Calculated properties

| Crystal | Space group | System | Theory | Remark | Volume [Å³/atom] | experimental value |
|---|---|---|---|---|---|---|
| PbF4 | I4/mmm | at 4 GPa | vdW-DF-cx | - | 14 | PbF4 (I4/mmm) at ambient pressure: volume 14.48 Å³/atom (diffraction) |
| GeSi$_2$ | I$\bar{4}$m2 | +0.5% isotropic strain within the (001) plane | DFT-PBEsol | - | 21 | - |
| zinc-blende ZnSe | F-43m | - | DFT-PBE | - | 24 | volume 22.76 Å³/atom (diffraction) |
| Co$_3$Ge$_2$PtSi$_2$ | Pm | - | DFT-PBEsol | - | 13 | - |
| L12 MnNi$_3$ | Pm$\bar{3}$m | - | DFT (LDA) | - | 10 | volume 11.60 Å³/atom (diffraction) |
| CoMnNiPt | Pmmm | - | DFT-PBEsol | - | 12 | - |
| Ga | Cmce | - | r²SCAN+rVV10 | - | 19 | volume 19.59 Å³/atom (diffraction) |
| ordered ReS₁.₂₅Se₀.₇₅ | Pm | (001) in-plane biaxial strain of -1.5% | PBE+D3(BJ) | - | 18 | - |
| SrCaPI | Pmm2 | at 4.5 GPa | DFT-PBEsol | - | 36 | - |
| CeLaNiO$_4$ | I4mm | - | PET-OMat-S (machine-learned potential) | doubtful: it relaxed to a cell whose proportions differ from the given one's by over 8% | 14 | - |
| SnGe2SiO8 | C2/m | - | DFT-PBEsol | - | 10 | - |
| N$_8$Si$_3$Zr$_3$ | R3 | - | DFT-PBEsol | - | 12 | - |
| cubic perovskite lanthanum aluminum oxide | - | +3% isotropic strain within the (110) plane | DFT-PBEsol | - | 11 | unstrained LaAlO3 (Pm-3m): volume 11.11 Å³/atom (diffraction) |
| Al$_2$LuO$_6$Sc | P4/mmm | pressure: 2.5 GPa | DFT-PBE | - | 10 | - |
| ordered TiSi$_{0.5}$Ge$_{0.5}$O$_4$ | Imm2 | -1% isotropic strain within the (001) plane | PET-OMat-S (machine-learned potential) | - | 10 | - |
| As$_7$B$_6$In | Fmm2 | - | PBE+D3(BJ) | - | 19 | - |
| ordered Ga$_{0.5}$Al$_{0.5}$As$_{0.5}$P$_{0.5}$ | Cm | -1.5% strain applied along the [100] axis | GFN1-xTB (tight binding) | - | 22 | - |
| ordered BaZr$_{0.5}$Ti$_{0.5}$O$_3$ | P4/mmm | +1% strain applied along the [001] axis | DFT-PBE | - | 14 | - |
| ordered CdSe$_{0.25}$Te$_{0.75}$ | R3m | +2% isotropic strain within the (10$\bar{1}$0) plane | bond-order (force field) | - | 33 | - |
| FeCo2Pt | Pmm2 | - | DFT-PBEsol | - | 12 | - |
| SnGe | F222 | - | DFT-PBEsol | - | 23 | - |
| Ge$_2$Pd$_6$Si | P$\bar{6}$ | +0.5% isotropic strain within the (0001) plane | DFT-PBEsol | - | 14 | - |
| wurtzite indium(III) arsenide | - | - | GFN1-xTB (tight binding) | - | 28 | InAs (F-43m): volume 27.79 Å³/atom (diffraction) |
| HfO$_5$W | Pmn2$_1$ | -1.5% strain applied along the [100] axis | DFT-PBEsol | - | 14 | - |
| 2H-tin(IV) sulfide | P$\bar{3}$m1 | - | r²SCAN+D3(BJ) | - | 23 | - |
| ClCuInP | P2/m | pressure: 3 GPa | DFT-PBEsol | - | 18 | - |
| WMoS6 | Amm2 | +3% biaxial strain in the (001) plane | rVV10 | - | 23 | - |
| WVSe4 | Cmmm | - | DFT-PBE | - | 21 | - |
| GeSiTa | Fdd2 | - | PET-MAD-S 1.6 (machine-learned potential) | - | 15 | - |
| Co$_6$Ge$_6$Zr | P6/mmm | +3% isotropic strain within the (0001) plane | DFT-PBE | - | 14 | unstrained Co6Ge6Zr (P6/mmm): volume 13.32 Å³/atom (diffraction) |
| quartz-type germanium oxide | - | - | DFT-PBEsol | - | 14 | volume 13.54 Å³/atom (298 K, diffraction) |
| ordered HgTe$_{0.25}$Se$_{0.25}$S$_{0.5}$ | Cm | - | DFT (r2SCAN) | doubtful | 29 | - |